Computed values

| crystal | space group | case | theory | mean atomic volume [Å³/atom] | experiment |
|---|---|---|---|---|---|
| RuSrO2S | P4/mmm | - | DFT (PBE) | 16 | - |
| Li3Sb | Fm-3m | -2.4% biaxial strain in the (111) plane | DFT (PBEsol) | 16 | unstrained Li3Sb (Fm-3m): volume = 17.75 Å³/atom (diffraction) |
| β-GeTe | - | - | rev-vdW-DF2 | 28 | volume = 27.16 Å³/atom (diffraction) |
| LiI | Fm-3m | at 3 GPa | r²SCAN+SOC | 24 | LiI (Fm-3m) at ambient pressure: volume = 27.00 Å³/atom (diffraction) |